First-principles data

MoZrHfN$_3$ (P$\bar{3}$m1) | DFT (PBEsol) | cell volume per atom: 11 Å3/atom
titanium(IV) oxide-II (Pbcn), -1.5% [001] uniaxial strain | DFT (PBEsol) | lowest optical phonon frequency at Γ (imaginary shown as negative): 148.4 cm-1
diyttrium triselenide (Pnma), biaxially strained by +1% in the (001) plane | rev-vdW-DF2 | cell volume per atom: 24 Å3/atom
VTi$_2$CrC$_4$ (C2/m), biaxially strained by -1.6% in the (100) plane | r2SCAN meta-GGA | N(E) within ~0.2 eV of E$_F$: 0.423 states/eV per atom | total energy per atom referenced to zero strain: 9.712 meV per atom | direction-averaged in-plane stress σ$_{ip}$ (positive for tension): -10.69 GPa
wurtzite GaAs (P63mc) | DFT (PBE) | cell volume per atom: 24 Å3/atom; vs experimental value: GaAs (F-43m): volume 22.59 Å³/atom (diffraction)
potassium trifluoronickelate (P4/mmm), under an applied pressure of 1.5 GPa | rSCAN | total magnetic moment per atom: 0.0 μB/atom
Hg$_4$Mg$_2$S$_5$Se (P3m1) | PET-OMat-S (machine-learned potential) (remark: without LO-TO splitting) | top zone-centre optical mode: 348 cm-1
Li2MnCoP2 (P-4m2), +0.5% biaxial strain in the (001) plane | DFT (PBE) (remark: without LO-TO splitting) | top zone-centre optical mode: 409 cm-1